Simulation summary

r2SCAN predicts that the (1 3 1) facet of Ga5Ge [Cmmm] has a work function Φ of 4.2 eV.

HSE06 predicts that SrZnO2 (strontium zincate) [Pnma] has an average volume per atom of 14 Å3/atom. When it is measured, the volume is 13.90 Å³/atom (diffraction).

r2SCAN predicts that the (10-10) facet of Ti3InN2 [P6_3/mmc] has a DFT-r2SCAN adsorption energy of atomic oxygen of -1.991 eV.

r2SCAN gives Pd6Mn2B [P4/mmm] a calculated density of 9.67 g/cm^3, a decomposition energy ΔE_d (compound minus competing phases) of 66 meV atom⁻¹, a cohesive energy of 4.52 eV atom⁻¹ and a density of states at the Fermi level of 0.20 per eV per atom.